Relaxed structures from a DFT study of Sr on Hf's site in HfS2 (P-3m1)

They can include metastable forms and reference structures, such as a clean host or a free molecule. Learned potentials proposed many of the starting structures, and made any amorphous part.

A periodic cell (Hf17S36Sr, charge -2), relaxed in r2SCAN+rVV10 with forces of up to 0.12 eV/Å left:
54
Lattice="10.8913 0 0 5.4457 9.4321 0 0 0 11.7602" pbc="T T T"
Hf 3.616 0.002 0.006
Hf 1.811 3.127 0.002
Hf 5.45 3.138 0.006
Hf 9.086 3.133 0.007
Hf 3.647 6.305 0.009
Hf 7.262 6.3 0.003
Hf 10.901 6.292 0
Hf 12.736 9.43 0.003
S 9.09 5.246 1.423
S 12.702 5.243 1.421
S 10.897 8.378 1.42
S 3.64 2.1 1.464
S 7.259 2.102 1.466
S 10.896 2.332 1.507
S 5.451 5.23 1.465
S 7.468 8.269 1.507
S 14.33 8.272 1.513
S 1.816 1.049 4.448
S 5.448 1.043 4.443
S 9.076 1.048 4.448
S 3.625 4.196 4.442
S 7.268 4.195 4.443
S 5.446 7.338 4.449
S 10.892 4.2 4.46
S 9.083 7.333 4.46
S 12.703 7.333 4.459
Hf 0 0.001 5.878
Hf 3.632 0.002 5.88
Hf 7.261 0.001 5.879
Hf 1.817 3.144 5.879
Hf 5.445 3.144 5.866
Hf 9.076 3.144 5.881
Hf 3.631 6.287 5.88
Hf 7.261 6.286 5.878
Hf 10.894 6.288 5.893
S 3.637 2.101 7.3
S 7.254 2.1 7.3
S 10.893 2.095 7.311
S 5.445 5.231 7.3
S 9.071 5.237 7.316
S 12.713 5.235 7.317
S 7.261 8.384 7.309
S 10.891 8.39 7.316
S 14.523 8.383 7.311
S 2.048 1.178 10.237
S 8.849 1.182 10.24
S 5.448 7.067 10.243
S 5.452 1.054 10.348
S 7.257 4.188 10.347
S 10.893 4.202 10.304
S 9.086 7.33 10.303
S 12.704 7.333 10.304
S 3.643 4.191 10.35
Sr 0.004 0.002 11.714

A periodic cell (Hf17S36Sr), relaxed in r2SCAN+rVV10:
54
Lattice="10.8913 0 0 5.4457 9.4321 0 0 0 11.7602" pbc="T T T"
Hf 9.061 3.09 0.031
Hf 10.876 6.227 0.032
Hf 7.247 6.312 0.02
Hf 3.683 6.354 0.004
Hf 1.871 3.232 0.172
Hf 5.452 3.254 0.162
Hf 12.841 9.324 0.192
Hf 9.07 9.31 0.407
S 10.936 1.903 1.116
S 7.106 8.406 1.343
S 14.652 8.428 1.354
S 7.22 2.067 1.505
S 9.061 5.177 1.454
S 5.429 5.303 1.539
S 12.717 5.255 1.514
S 3.653 2.12 1.605
S 10.967 8.296 1.57
S 1.793 1.074 4.437
S 5.444 1.059 4.439
S 3.604 4.244 4.437
S 7.279 4.234 4.447
S 9.068 1.085 4.454
S 10.868 4.217 4.469
S 5.44 7.36 4.456
S 9.057 7.357 4.469
S 12.704 7.364 4.478
Hf 10.879 0.022 5.844
Hf 5.439 3.182 5.825
Hf 3.624 0.036 5.863
Hf 7.252 0.032 5.893
Hf 9.056 3.171 5.908
Hf 12.7 3.179 5.86
Hf 7.243 6.309 5.906
Hf 10.88 6.318 5.913
Hf 14.518 6.313 5.903
S 3.633 2.146 7.25
S 7.221 2.139 7.292
S 5.435 5.238 7.303
S 9.061 5.266 7.343
S 12.702 5.256 7.327
S 7.243 8.428 7.335
S 10.872 8.427 7.326
S 14.525 8.422 7.334
S 10.895 2.1 7.351
S 2.834 1.223 10.195
S 8.426 1.207 10.181
S 5.45 6.9 10.161
S 4.933 1.213 10.254
Sr 0.147 0.198 10.412
S 10.939 4.149 10.357
S 3.63 4.218 10.434
S 7.21 4.166 10.406
S 12.665 7.347 10.391
S 9.107 7.359 10.446

A periodic cell (Hf17S36Sr, charge +2), relaxed in r2SCAN+rVV10 with forces of up to 0.11 eV/Å left:
54
Lattice="10.8913 0 0 5.4457 9.4321 0 0 0 11.7602" pbc="T T T"
Hf 9.285 2.976 0.034
Hf 1.928 3.144 0.077
Hf 3.657 6.201 0.149
Hf 10.954 6.228 0.057
Hf 12.899 9.301 0.127
Hf 5.444 3.144 0.161
Hf 9.123 9.28 0.529
Hf 7.403 6.286 0.55
S 11.03 1.629 0.836
S 14.805 8.405 1.167
S 7.282 2.099 1.436
S 12.754 5.16 1.539
S 3.666 2.147 1.623
S 9.25 5.011 1.551
S 11.116 8.318 1.587
S 5.42 5.155 1.651
S 7.286 8.351 1.707
S 1.794 1.109 4.427
S 5.402 1.07 4.436
S 9.014 1.106 4.424
S 3.564 4.249 4.447
S 7.243 4.252 4.448
S 5.402 7.356 4.437
S 10.849 4.242 4.491
S 9.048 7.373 4.491
S 12.661 7.38 4.494
Hf 10.857 0.048 5.727
Hf 5.399 3.189 5.833
Hf 3.612 0.047 5.882
Hf 7.199 0.054 5.89
Hf 9.021 3.2 5.895
Hf 12.673 3.203 5.884
Hf 7.228 6.32 5.894
Hf 14.472 6.32 5.891
Hf 10.841 6.333 5.952
S 10.851 2.093 7.335
S 3.596 2.154 7.277
S 7.192 2.161 7.277
S 5.399 5.267 7.28
S 12.675 5.276 7.347
S 7.192 8.448 7.322
S 14.518 8.455 7.328
S 9.014 5.273 7.36
S 10.849 8.45 7.355
Sr 10.887 0.044 9.648
S 8.309 1.43 10.136
S 4.889 1.154 10.244
S 6.841 4.668 10.249
S 2.789 1.118 10.294
S 10.932 4.187 10.347
S 5.807 6.494 10.346
S 3.614 4.199 10.399
S 12.773 7.3 10.387
S 9.07 7.314 10.659

A periodic cell (Hf17S36Sr, charge -1, atomic moments summing to 0.7 μB), relaxed in r2SCAN+rVV10:
54
Lattice="10.8913 0 0 5.4457 9.4321 0 0 0 11.7602" pbc="T T T"
Sr 16.313 9.405 0.756
S 3.656 2.11 1.425
S 7.258 2.088 1.415
S 5.441 5.26 1.412
S 9.098 5.257 1.366
S 12.684 5.273 1.379
S 10.903 8.348 1.382
S 10.911 2.577 1.598
S 14.031 8.124 1.571
S 7.718 8.165 1.589
S 3.629 4.194 4.449
S 7.266 4.191 4.447
S 5.447 7.34 4.45
S 1.814 1.046 4.453
S 5.449 1.048 4.451
S 9.081 1.046 4.452
S 10.893 4.21 4.483
S 9.091 7.322 4.483
S 12.694 7.324 4.487
Hf 1.817 3.147 5.89
Hf 5.447 3.148 5.879
Hf 9.078 3.148 5.89
Hf 3.632 6.283 5.893
Hf 7.264 6.282 5.889
Hf 10.893 6.285 5.927
Hf 5.446 9.431 5.906
Hf 9.08 9.43 5.888
Hf 12.705 9.429 5.891
S 3.633 2.095 7.314
S 7.26 2.095 7.315
S 10.893 2.094 7.322
S 5.447 5.239 7.321
S 9.062 5.231 7.334
S 12.722 5.23 7.333
S 7.263 8.38 7.32
S 10.893 8.397 7.33
S 14.524 8.381 7.323
S 12.693 7.335 10.23
S 9.079 7.357 10.243
S 5.434 1.081 10.284
S 3.639 4.175 10.294
S 7.268 4.197 10.312
S 10.904 4.176 10.251
S 1.798 1.04 10.418
S 9.097 1.037 10.403
S 5.444 7.359 10.406
Hf 3.617 0.019 11.714
Hf 7.258 0.022 11.656
Hf 1.809 3.121 11.739
Hf 9.103 3.131 11.733
Hf 3.632 6.282 11.662
Hf 7.271 6.314 11.709
Hf 10.874 6.268 11.668
Hf 5.461 3.162 11.757

A periodic cell (Hf17S36Sr, charge +1, atomic moments summing to 0.7 μB), relaxed in r2SCAN+rVV10 with forces of up to 0.10 eV/Å left:
54
Lattice="10.8913 0 0 5.4457 9.4321 0 0 0 11.7602" pbc="T T T"
Hf 1.903 3.194 0.071
Hf 10.891 6.218 0.081
Hf 3.668 6.334 0.099
Hf 5.446 3.216 0.191
Hf 7.291 6.306 0.225
Hf 12.797 9.32 0.207
Hf 9.043 9.295 0.508
S 10.969 1.635 0.647
S 14.628 8.435 1.391
S 7.259 2.084 1.5
S 9.125 5.067 1.494
S 12.716 5.185 1.526
S 3.622 2.14 1.629
S 5.414 5.249 1.605
S 7.204 8.311 1.603
S 10.991 8.298 1.617
S 1.818 1.107 4.424
S 9.044 1.107 4.42
S 5.439 1.091 4.451
S 10.87 4.244 4.469
S 3.622 4.266 4.457
S 7.249 4.26 4.454
S 5.431 7.343 4.457
S 9.061 7.37 4.496
S 12.709 7.38 4.495
Hf 10.879 0.041 5.74
Hf 3.641 0.054 5.875
Hf 7.239 0.054 5.888
Hf 5.436 3.198 5.872
Hf 9.035 3.204 5.872
Hf 12.714 3.216 5.851
Hf 7.247 6.317 5.924
Hf 10.881 6.334 5.932
Hf 14.508 6.325 5.93
S 10.881 2.122 7.292
S 3.614 2.16 7.275
S 7.236 2.155 7.296
S 5.432 5.271 7.339
S 12.698 5.269 7.349
S 10.88 8.446 7.341
S 7.221 8.463 7.32
S 14.547 8.466 7.33
S 9.062 5.272 7.352
Sr 10.944 0.259 9.683
S 8.294 1.232 10.143
S 2.833 1.182 10.275
S 4.939 1.187 10.275
S 10.934 4.201 10.339
S 5.53 6.937 10.338
S 3.666 4.235 10.428
S 7.18 4.21 10.411
S 12.689 7.327 10.428
S 9.079 7.356 10.555
Hf 9.064 3.07 11.704

A periodic cell (Hf17S36Sr, charge +2), relaxed in r2SCAN+rVV10:
54
Lattice="10.8913 0 0 5.4457 9.4321 0 0 0 11.7602" pbc="T T T"
Hf 14.547 6.556 0.031
Hf 3.68 0.083 0.136
Hf 7.185 0.078 0.109
Hf 10.894 6.368 0.063
Hf 7.257 6.553 0.096
Hf 5.453 3.14 0.174
Hf 12.615 3.27 0.533
Hf 9.169 3.254 0.556
S 14.816 8.726 0.898
S 7.045 8.657 1.094
S 5.433 5.262 1.417
S 3.701 2.112 1.646
S 7.183 2.102 1.65
S 8.995 5.483 1.576
S 12.817 5.498 1.551
S 10.895 8.462 1.551
S 10.906 2.116 1.703
S 1.824 1.025 4.441
S 5.434 0.991 4.449
S 9.027 1.022 4.435
S 3.596 4.174 4.441
S 7.259 4.168 4.45
S 5.424 7.284 4.423
S 10.874 4.173 4.503
S 9.055 7.305 4.495
S 12.693 7.308 4.489
Hf 16.317 9.405 5.731
Hf 5.423 3.105 5.842
Hf 1.822 3.13 5.89
Hf 9.04 3.118 5.896
Hf 3.611 6.239 5.893
Hf 7.237 6.237 5.897
Hf 9.086 9.403 5.891
Hf 12.674 9.398 5.897
Hf 10.877 6.263 5.95
S 10.878 2.03 7.327
S 3.632 2.061 7.292
S 7.218 2.062 7.292
S 5.421 5.171 7.286
S 7.202 8.38 7.332
S 14.545 8.375 7.341
S 9.043 5.201 7.354
S 12.707 5.202 7.36
S 10.876 8.371 7.36
Sr 10.875 0.002 9.648
S 5.469 6.508 10.121
S 2.366 1.806 10.325
S 8.51 1.809 10.346
S 3.436 3.606 10.253
S 7.459 3.62 10.258
S 5.436 1.028 10.404
S 9.084 7.396 10.376
S 12.672 7.396 10.353
S 10.88 4.195 10.663

A periodic cell (Hf17S36Sr, charge +2), relaxed in r2SCAN+rVV10 with forces of up to 0.16 eV/Å left:
54
Lattice="10.8913 0 0 5.4457 9.4321 0 0 0 11.7602" pbc="T T T"
Hf 9.277 3.007 0.039
Hf 10.942 6.258 0.047
Hf 1.91 3.172 0.079
Hf 3.644 6.226 0.133
Hf 12.887 9.326 0.105
Hf 5.428 3.171 0.164
Hf 7.389 6.312 0.549
Hf 9.113 9.305 0.527
S 11.017 1.679 0.884
S 14.806 8.439 1.135
S 7.268 2.118 1.422
S 12.746 5.193 1.53
S 3.651 2.174 1.622
S 9.237 5.044 1.553
S 5.402 5.184 1.645
S 11.106 8.342 1.579
S 7.275 8.379 1.705
S 1.796 1.111 4.43
S 5.401 1.072 4.43
S 9.017 1.108 4.422
S 3.566 4.258 4.443
S 7.243 4.26 4.439
S 5.403 7.363 4.435
S 10.848 4.247 4.493
S 9.046 7.382 4.486
S 12.663 7.389 4.489
Hf 10.856 0.051 5.731
Hf 5.402 3.193 5.821
Hf 3.613 0.052 5.882
Hf 7.199 0.061 5.885
Hf 9.014 3.203 5.89
Hf 12.678 3.206 5.882
Hf 7.228 6.326 5.889
Hf 10.842 6.346 5.947
Hf 14.474 6.329 5.888
S 10.85 2.101 7.33
S 3.604 2.16 7.272
S 7.187 2.165 7.274
S 5.399 5.269 7.273
S 12.674 5.284 7.34
S 7.194 8.452 7.323
S 14.516 8.462 7.328
S 9.016 5.278 7.353
S 10.852 8.46 7.354
Sr 10.885 0.051 9.656
S 8.325 1.45 10.132
S 4.877 1.179 10.245
S 6.84 4.681 10.247
S 2.778 1.148 10.292
S 10.92 4.207 10.343
S 5.8 6.502 10.337
S 3.602 4.221 10.393
S 12.754 7.32 10.371
S 9.053 7.341 10.654

A periodic cell (Hf17S36Sr, charge +1, atomic moments summing to 0.7 μB), relaxed in r2SCAN+rVV10 with forces of up to 0.17 eV/Å left:
54
Lattice="10.8913 0 0 5.4457 9.4321 0 0 0 11.7602" pbc="T T T"
Hf 7.281 6.362 0.025
S 7.281 2.085 1.221
S 3.652 2.088 1.327
S 12.699 5.194 1.32
S 10.826 2.504 1.427
S 5.425 5.242 1.415
S 9.173 5.232 1.363
S 11.432 8.245 1.487
S 13.525 8.243 1.503
S 8.043 8.198 1.59
Sr 5.393 9.173 2.017
S 1.806 0.982 4.408
S 5.467 0.989 4.42
S 9.121 0.98 4.428
S 3.646 4.176 4.419
S 7.29 4.176 4.404
S 10.913 4.179 4.425
S 5.461 7.322 4.446
S 9.121 7.286 4.462
S 12.723 7.284 4.489
Hf 1.831 3.106 5.826
Hf 5.474 3.106 5.823
Hf 9.101 3.119 5.832
Hf 3.629 6.24 5.904
Hf 7.309 6.25 5.872
Hf 10.913 6.247 5.903
Hf 9.094 9.389 5.859
Hf 12.713 9.385 5.886
Hf 5.476 9.405 5.989
S 3.642 2.063 7.255
S 7.291 2.067 7.268
S 10.908 2.089 7.298
S 5.475 5.206 7.279
S 9.089 5.182 7.299
S 12.732 5.168 7.302
S 7.293 8.337 7.333
S 14.546 8.349 7.333
S 10.899 8.366 7.306
S 5.372 1.131 10.14
S 10.934 4.189 10.149
S 12.726 7.298 10.129
S 9.155 1.117 10.181
S 3.649 4.237 10.227
S 9.109 7.345 10.244
S 7.221 4.34 10.262
S 1.722 1.012 10.351
S 5.401 7.74 10.983
Hf 7.305 0.135 11.268
Hf 3.543 0.111 11.522
Hf 9.061 3.135 11.542
Hf 1.799 3.108 11.65
Hf 10.914 6.216 11.565
Hf 5.458 3.2 11.694
Hf 14.47 6.237 11.66

A periodic cell (Hf17S36Sr), relaxed in r2SCAN+rVV10 with forces of up to 0.10 eV/Å left:
54
Lattice="10.8913 0 0 5.4457 9.4321 0 0 0 11.7602" pbc="T T T"
Hf 9.064 3.072 0.001
Hf 10.886 6.209 0.015
Hf 7.25 6.302 0.011
Hf 1.884 3.213 0.127
Hf 5.46 3.237 0.138
Hf 12.836 9.312 0.174
Hf 9.069 9.287 0.403
S 10.952 1.845 1.02
S 14.652 8.413 1.332
S 9.075 5.146 1.433
S 7.125 8.374 1.354
S 7.232 2.057 1.488
S 12.73 5.232 1.488
S 5.436 5.284 1.52
S 3.659 2.11 1.58
S 10.976 8.275 1.558
S 5.464 1.044 4.425
S 1.815 1.063 4.425
S 9.087 1.072 4.435
S 3.624 4.23 4.424
S 7.297 4.22 4.431
S 10.888 4.2 4.449
S 5.458 7.338 4.442
S 9.08 7.337 4.463
S 12.725 7.344 4.464
Hf 0.006 0.003 5.819
Hf 5.459 3.168 5.812
Hf 12.72 3.172 5.846
Hf 3.647 0.019 5.852
Hf 7.272 0.014 5.874
Hf 9.074 3.16 5.888
Hf 3.646 6.296 5.893
Hf 7.261 6.289 5.896
Hf 10.905 6.296 5.901
S 3.651 2.133 7.235
S 7.243 2.123 7.271
S 10.913 2.082 7.333
S 5.452 5.223 7.292
S 12.725 5.241 7.32
S 9.082 5.25 7.331
S 7.26 8.413 7.32
S 10.896 8.406 7.311
S 14.547 8.408 7.322
S 5.465 6.9 10.148
S 2.852 1.199 10.183
S 4.96 1.191 10.235
S 8.397 1.192 10.151
Sr 0.133 0.214 10.251
S 10.94 4.142 10.327
S 3.647 4.207 10.403
S 7.221 4.161 10.386
S 9.112 7.346 10.436
S 12.675 7.329 10.372
Hf 3.691 6.343 11.745

A periodic cell (Hf17S36Sr), relaxed in r2SCAN+rVV10 with forces of up to 0.10 eV/Å left:
54
Lattice="10.8913 0 0 5.4457 9.4321 0 0 0 11.7602" pbc="T T T"
Hf 1.893 3.188 0.083
Hf 5.466 3.22 0.133
Hf 10.887 6.204 0.068
Hf 7.258 6.312 0.112
Hf 3.69 6.352 0.078
Hf 12.84 9.293 0.275
Hf 9.033 9.281 0.484
S 10.985 1.666 0.743
S 7.248 2.077 1.515
S 9.1 5.08 1.462
S 12.706 5.177 1.517
S 14.586 8.36 1.501
S 3.65 2.128 1.602
S 5.432 5.243 1.566
S 7.221 8.279 1.577
S 10.961 8.281 1.613
S 1.81 1.11 4.422
S 9.05 1.116 4.428
S 5.441 1.096 4.453
S 10.864 4.247 4.471
S 3.62 4.271 4.452
S 7.256 4.265 4.455
S 5.434 7.353 4.463
S 9.061 7.374 4.5
S 12.702 7.387 4.503
Hf 10.877 0.046 5.76
Hf 12.711 3.22 5.846
Hf 3.635 0.06 5.87
Hf 7.245 0.064 5.892
Hf 5.438 3.206 5.869
Hf 9.033 3.206 5.884
Hf 7.243 6.322 5.927
Hf 10.881 6.337 5.935
Hf 14.51 6.331 5.928
S 10.885 2.129 7.301
S 3.614 2.169 7.267
S 7.232 2.164 7.3
S 5.431 5.274 7.337
S 12.7 5.27 7.346
S 7.222 8.469 7.322
S 10.877 8.455 7.337
S 14.544 8.467 7.329
S 9.059 5.275 7.354
Sr 10.96 0.307 9.787
S 2.836 1.187 10.248
S 8.303 1.163 10.178
S 4.945 1.175 10.254
S 10.933 4.195 10.328
S 5.476 7 10.287
S 3.658 4.239 10.422
S 7.224 4.19 10.413
S 12.684 7.333 10.445
S 9.093 7.362 10.511
Hf 9.07 3.043 11.724

A periodic cell (Hf35S72Sr, charge -2), relaxed in r2SCAN+rVV10:
108
Lattice="10.8913 -6.2881 -5.8801 0 12.5762 -5.8801 10.8913 6.2881 5.8801" pbc="T T T"
S 10.895 -2.052 -7.327
S 9.071 1.065 -7.32
S 12.718 1.065 -7.32
S 7.261 4.19 -7.314
S 10.895 4.193 -7.32
S 14.529 4.19 -7.314
S 5.459 7.321 -7.319
S 9.08 7.336 -7.32
S 12.709 7.336 -7.32
S 16.331 7.321 -7.319
S 3.67 10.459 -7.324
S 7.283 10.479 -7.319
S 10.895 10.484 -7.314
S 14.507 10.479 -7.319
S 18.118 10.459 -7.324
Hf 9.071 -3.132 -5.878
Hf 7.262 0.004 -5.875
Hf 10.895 0.008 -5.884
Hf 14.528 0.004 -5.876
Hf 5.45 3.144 -5.878
Hf 9.076 3.144 -5.885
Hf 12.714 3.144 -5.885
Hf 3.636 6.284 -5.876
Hf 7.264 6.284 -5.885
Hf 10.895 6.287 -5.895
Hf 14.526 6.284 -5.885
Hf 1.825 9.42 -5.875
Hf 5.457 9.428 -5.884
Hf 9.083 9.435 -5.884
Hf 12.707 9.435 -5.884
Hf 16.332 9.428 -5.884
Hf 19.964 9.42 -5.875
Hf 3.646 12.577 -5.877
Hf 7.269 12.576 -5.876
Hf 10.895 12.575 -5.878
Hf 14.52 12.576 -5.876
Hf 18.142 12.577 -5.877
S 9.086 5.243 -4.452
S 12.704 5.243 -4.452
S 10.895 8.376 -4.452
S 10.895 -3.907 -4.4
S 9.06 -0.977 -4.447
S 12.729 -0.977 -4.448
S 7.264 2.117 -4.443
S 10.895 2.117 -4.45
S 14.526 2.118 -4.443
S 5.467 5.228 -4.444
S 16.322 5.228 -4.444
S 3.686 8.33 -4.447
S 18.103 8.329 -4.447
S 7.283 8.373 -4.45
S 14.506 8.373 -4.449
S 2.063 11.387 -4.397
S 19.727 11.387 -4.398
S 5.521 11.509 -4.448
S 9.099 11.518 -4.443
S 12.691 11.518 -4.443
S 16.268 11.509 -4.447
S 2.093 1.207 -1.497
S 19.697 1.206 -1.495
S 10.895 16.448 -1.494
S 5.526 1.068 -1.425
S 9.098 1.057 -1.431
S 12.692 1.057 -1.431
S 16.263 1.068 -1.426
S 7.284 4.204 -1.425
S 10.895 4.2 -1.424
S 14.506 4.204 -1.425
S 3.69 4.25 -1.426
S 18.1 4.25 -1.426
S 5.466 7.348 -1.43
S 9.086 7.333 -1.423
S 12.704 7.333 -1.423
S 16.324 7.347 -1.43
S 7.263 10.46 -1.431
S 10.895 10.459 -1.425
S 14.527 10.46 -1.431
S 9.059 13.548 -1.426
S 12.731 13.548 -1.426
Hf 5.459 3.149 0.01
Hf 9.083 3.141 0.009
Hf 12.706 3.141 0.009
Hf 16.331 3.149 0.009
Hf 1.827 3.155 0.001
Hf 7.263 6.293 0.01
Hf 10.895 6.288 0.019
Hf 14.526 6.292 0.01
Hf 5.449 9.432 0.002
Hf 9.075 9.432 0.01
Hf 12.714 9.432 0.01
Hf 7.263 12.572 0.004
Hf 10.895 12.567 0.01
S 7.285 2.098 1.446
S 10.895 2.09 1.437
S 14.505 2.098 1.446
S 9.081 5.24 1.445
S 12.709 5.24 1.445
S 5.461 5.255 1.446
S 16.329 5.255 1.446
S 7.259 8.387 1.438
S 10.895 8.382 1.445
S 14.531 8.387 1.437
S 9.072 11.509 1.447
S 12.718 11.509 1.447
S 3.672 2.118 1.451
S 18.118 2.118 1.451
S 10.894 14.628 1.453
Sr 10.896 6.288 5.831

A periodic cell (Hf35S72Sr), relaxed in r2SCAN+rVV10:
108
Lattice="10.8913 -6.2881 -5.8801 0 12.5762 -5.8801 10.8913 6.2881 5.8801" pbc="T T T"
S 10.987 -2.105 -7.31
S 9.07 1.028 -7.31
S 12.72 1.061 -7.285
S 7.279 4.17 -7.331
S 10.886 4.172 -7.314
S 14.516 4.193 -7.292
S 5.448 7.31 -7.282
S 9.071 7.291 -7.339
S 12.712 7.312 -7.305
S 16.341 7.312 -7.27
S 10.892 10.439 -7.329
S 18.126 10.432 -7.334
S 14.522 10.473 -7.278
S 3.674 10.508 -7.163
S 7.241 10.499 -7.247
Hf 10.863 0.003 -5.897
Hf 9.068 3.118 -5.869
Hf 12.696 3.148 -5.86
Hf 16.336 3.171 -5.853
Hf 7.257 6.235 -5.863
Hf 10.906 6.248 -5.889
Hf 9.102 9.323 -5.921
Hf 12.721 9.406 -5.877
Hf 16.359 9.424 -5.851
Hf 18.222 12.549 -5.899
Hf 7.268 -0.046 -5.842
Hf 14.521 0.079 -5.814
Hf 3.621 6.243 -5.826
Hf 14.528 6.286 -5.846
Hf 18.169 6.294 -5.82
Hf 5.44 9.342 -5.822
Hf 14.568 12.561 -5.83
Hf 12.747 -3.034 -5.729
Hf 7.441 12.418 -5.678
Hf 3.638 12.439 -5.455
S 10.963 -4.306 -4.704
S 20.04 11.538 -4.645
S 9.095 -1.074 -4.455
S 1.678 11.489 -4.534
S 12.699 -0.99 -4.373
S 7.253 2.091 -4.439
S 10.884 2.076 -4.435
S 14.509 2.152 -4.395
S 5.475 5.18 -4.434
S 9.088 5.21 -4.441
S 12.687 5.239 -4.424
S 16.318 5.226 -4.405
S 3.643 8.31 -4.397
S 7.303 8.327 -4.43
S 10.882 8.356 -4.448
S 14.512 8.377 -4.422
S 18.158 8.367 -4.423
S 9.161 11.441 -4.376
S 12.668 11.501 -4.438
S 16.342 11.519 -4.427
S 5.556 11.449 -4.301
S 19.566 1.265 -1.644
S 10.921 16.209 -1.619
S 4.896 1.224 -1.495
S 2.817 1.273 -1.544
S 8.989 0.979 -1.396
S 12.705 1.045 -1.427
S 16.246 1.056 -1.41
S 10.866 4.148 -1.416
S 7.212 4.164 -1.375
S 14.489 4.164 -1.403
S 18.093 4.231 -1.417
S 5.443 7.348 -1.397
S 9.071 7.314 -1.412
S 12.692 7.292 -1.439
S 16.342 7.301 -1.433
S 10.873 10.424 -1.41
S 7.267 10.456 -1.388
S 14.523 10.455 -1.438
S 9.052 13.502 -1.407
S 12.743 13.498 -1.4
S 3.678 4.315 -1.334
Hf 10.965 -0.031 -0.048
Hf 9.055 3.109 0.008
Hf 12.698 3.118 0.04
Hf 16.343 3.115 0.027
Hf 19.996 3.086 -0.045
Hf 7.267 6.316 0.015
Hf 10.89 6.255 -0.014
Hf 14.536 6.264 -0.015
Hf 9.069 9.423 0.049
Hf 12.714 9.407 -0.023
Hf 16.348 9.406 -0.037
Hf 10.884 12.542 0.027
Hf 9.102 15.739 -0.009
Hf 12.678 15.661 0.017
Hf 5.411 3.272 0.162
S 7.212 2.034 1.422
S 10.861 2.036 1.413
S 18.177 2.086 1.435
S 9.072 5.205 1.446
S 14.531 8.372 1.378
S 14.498 2.089 1.479
S 12.693 5.231 1.469
S 16.317 5.234 1.462
S 5.453 5.315 1.53
S 10.913 8.326 1.47
S 7.245 8.372 1.451
S 9.082 11.479 1.49
S 12.708 11.456 1.461
S 10.884 14.613 1.468
S 3.657 2.141 1.596
Sr 11.104 6.33 4.707

A periodic cell (Hf35S72Sr, charge +2), relaxed in r2SCAN+rVV10:
108
Lattice="10.8913 -6.2881 -5.8801 0 12.5762 -5.8801 10.8913 6.2881 5.8801" pbc="T T T"
S 11.007 -2.082 -7.357
S 9.1 7.303 -7.364
S 18.188 10.341 -7.357
S 9.086 1.02 -7.3
S 12.733 1.057 -7.271
S 7.302 4.173 -7.348
S 10.906 4.167 -7.293
S 14.519 4.177 -7.266
S 12.721 7.312 -7.293
S 16.329 7.281 -7.27
S 10.918 10.428 -7.347
S 14.542 10.461 -7.302
S 5.397 7.324 -7.248
S 7.24 10.496 -7.244
S 3.588 10.481 -6.993
Hf 10.889 -0.023 -5.886
Hf 9.093 3.105 -5.872
Hf 10.942 6.241 -5.872
Hf 7.347 6.258 -5.924
Hf 9.136 9.341 -5.925
Hf 12.74 9.411 -5.871
Hf 16.34 9.418 -5.885
Hf 12.744 -3.066 -5.781
Hf 7.312 -0.09 -5.846
Hf 14.522 0.047 -5.803
Hf 12.705 3.124 -5.827
Hf 16.321 3.133 -5.836
Hf 18.102 6.24 -5.802
Hf 14.522 6.271 -5.829
Hf 19.909 9.328 -5.782
Hf 5.49 9.389 -5.795
Hf 14.615 12.553 -5.849
Hf 3.84 6.163 -5.677
Hf 7.463 12.43 -5.68
Hf 1.896 9.437 -5.367
Hf 3.648 12.479 -5.381
S 10.998 -4.422 -4.861
S 20.209 11.518 -4.859
S 9.11 -1.136 -4.478
S 7.246 2.085 -4.453
S 12.697 11.523 -4.458
S 16.418 11.517 -4.48
S 12.713 -1.024 -4.381
S 10.88 2.062 -4.423
S 14.521 2.124 -4.373
S 5.553 5.155 -4.39
S 9.076 5.222 -4.449
S 12.687 5.233 -4.398
S 16.298 5.201 -4.376
S 7.339 8.324 -4.442
S 18.122 8.344 -4.381
S 10.899 8.367 -4.449
S 14.534 8.382 -4.422
S 9.193 11.453 -4.394
S 3.747 8.254 -4.268
S 5.598 11.473 -4.277
S 1.721 11.567 -4.307
S 19.627 1.229 -1.738
S 12.745 1.019 -1.469
S 16.289 1.03 -1.461
S 4.867 1.176 -1.51
S 2.785 1.251 -1.493
S 10.899 4.148 -1.475
S 18.125 4.219 -1.456
S 12.73 7.329 -1.471
S 16.366 7.294 -1.469
S 12.31 14.016 -1.488
S 11.201 15.778 -1.487
S 9.002 0.957 -1.43
S 7.235 4.172 -1.398
S 14.533 4.173 -1.437
S 3.693 4.31 -1.369
S 5.454 7.335 -1.39
S 9.065 7.323 -1.446
S 7.254 10.447 -1.384
S 10.878 10.486 -1.393
S 14.547 10.562 -1.423
S 9 13.48 -1.365
Hf 18.283 -0.057 -0.129
Hf 10.987 -0.031 -0.086
Hf 20.058 3.034 -0.126
Hf 9.076 3.091 -0.058
Hf 10.91 6.258 -0.118
Hf 16.397 9.341 -0.087
Hf 12.734 9.433 -0.052
Hf 12.743 3.087 -0.04
Hf 16.395 3.088 -0.015
Hf 7.263 6.3 0.014
Hf 14.572 6.261 -0.039
Hf 9.055 9.393 0.02
Hf 5.413 3.255 0.119
Hf 10.769 12.515 0.133
S 10.891 2.049 1.348
S 14.547 8.385 1.35
S 7.243 2.045 1.386
S 18.235 2.027 1.356
S 14.534 2.087 1.436
S 9.137 5.194 1.421
S 12.706 5.223 1.413
S 16.334 5.205 1.432
S 10.947 8.321 1.424
S 7.27 8.358 1.447
S 12.725 11.542 1.397
S 5.479 5.289 1.517
S 9.03 11.444 1.522
S 3.677 2.179 1.604
S 10.825 14.562 1.611
Sr 11.148 6.106 3.968
